DFT results

Calculations on CsAgCdSe2 in I-4m2 with PBEsol yield a formation enthalpy of -0.68 eV per atom.

Calculations on hcp Rh in P63/mmc with PBEsol yield an electronic density of states near the Fermi level (within about 0.2 eV) of 1.653 states/eV per atom.

With r2SCAN-L, we obtain for PuGe in Pnma a magnetization M of 2.90 Bohr magnetons per atom.

Calculations on SnSi4 in I41/amd with r2SCAN+SOC yield a calculated band gap of 0.36 eV.

Calculations on AlLiCs2H6 in Fm-3m with HSE06+BSE yield a median energy of optical transitions of 5.415 eV.

With HISS+SOC, we obtain for PdNiGe2 in P21/m an electronic density of states near the Fermi level (within about 0.2 eV) of 0.228 states/eV per atom.

With r2SCAN, we obtain for cubic double perovskite TaAlSr2O6 ((110) biaxial strain, ε = +1%) a photon energy at which the absorption coefficient reaches 10 μm⁻¹ of 4.832 eV, a power reflection coefficient at 589 nm of 12.64 %, a real refractive index (589 nm) of 2.104, an extinction coefficient at 589 nm of 0.000, a real refractive index (193 nm) of 1.656 and an extinction coefficient at 193 nm of 0.765.

Calculations on CdHg2Te3 in P-3m1 (cell parameters taken from Hg2ZnTe3) with PBEsol yield an electronic density of states near the Fermi level (within about 0.2 eV) of 0.441 states/eV per atom.

With HSE06, we obtain for SnHgCu2Se4 in Pmm2 a calculated band gap of 0.00 eV. Experimentally, SnHgCu2Se4 (stannite, I-42m) has a band gap of 0.17 eV (300 K, direct).

With TASK, we obtain for LaSiO in C2/m a calculated band gap of 0.84 eV.

With LAK, we obtain for α-Hf (remark: doubtful: it includes the strain energy of another functional's geometry) a relative energy vs. the R-3m polymorph of -37.35 meV/atom.

With r2SCAN, we obtain for BiSnPd2In in C2/m an electronic density of states near the Fermi level (within about 0.2 eV) of 0.398 states/eV per atom.

Calculations on MgAg5P in P4/mmm with MS-B86bl yield a volume of 17.9 Å3/atom.

With EAM (force field), we obtain for Pt5Cu3 in Cmmm a softest optical mode frequency at q = 0 (negative if unstable) of 63.67 1/cm.

Calculations on anatase TiO2 (+2.25% shear deformation between [001] and [110]) with HSE06 yield a calculated band gap of 3.70 eV. In the lab, unstrained TiO2 (anatase, I41/amd) shows a band gap of 3.2 eV.

With OFR2, we obtain for Au2Co2TeO6 in C2/m (+3% biaxial strain in the (010) plane) a magnetization M of 0.55 Bohr magnetons per atom.

Calculations on MnGeN2 in P63/mmc with HSE06 yield a calculated band gap of 0.00 eV. As measured, MnGeN2 (Pna21) has a band gap of 2.5 eV (powder, diffuse reflectance).

With HSE06+D3(BJ), we obtain for SnNbHf2S8 in P2/m (-2% [001] uniaxial strain) a calculated band gap of 0.00 eV.

Calculations on ilmenite-type ZnSnO3 in R-3 (-1% uniaxial strain along [0001]) with PBEsol yield a directional harmonic mean hole mass ⟨1/mh*⟩⁻¹ of 2.636 m₀, a total energy per atom referenced to zero strain of 0.697 meV/atom and a σ (uniaxial, tension positive) of -1.675 GPa.

Calculations on HgK2SiTe4 in P4/nbm (ordered P-42m structure with 100% unlike-atom pairs) with HSE12 (remark: doubtful: it includes the strain energy of another functional's geometry) yield a relative energy vs. I-42m ordering of 19.84 meV/atom.

Calculations on Ga2In2BAs5 in Imm2 (ordered Imm2 structure with 20% unlike-atom pairs) with HSE06 yield a relative energy vs. I-4m2 ordering of -3.425 meV/atom.

Calculations on PbRh2Cr in I4/mmm with LDA yield an electronic density of states near the Fermi level (within about 0.4 eV) of 0.706 states/eV per atom and a maximum local spin moment of 2.663 μ_B.

Calculations on Ni4PtFeMn4 in P4mm ((001) biaxial strain, ε∥ = +1.6%, ε⊥ = 0) with PBEsol yield an electronic density of states near the Fermi level (within about 0.2 eV) of 0.862 states/eV per atom, a spin polarisation of the electronic states near the Fermi level of -27.39 %, a maximum local spin moment of 3.485 μ_B, a total energy per atom referenced to zero strain of 7.351 meV/atom and a mean in-plane stress (negative in compression) of 5.877 GPa.

Calculations on Hf3MgN in Pm-3m with PBEsol yield an electronic density of states near the Fermi level (within about 0.2 eV) of 0.549 states/eV per atom, a VRH shear modulus G of 72.52 GPa, a modulus of elasticity (Hill average) of 187.2 GPa, a C11 of 252.4 GPa, a C12 of 97.00 GPa and a C44 of 69.25 GPa.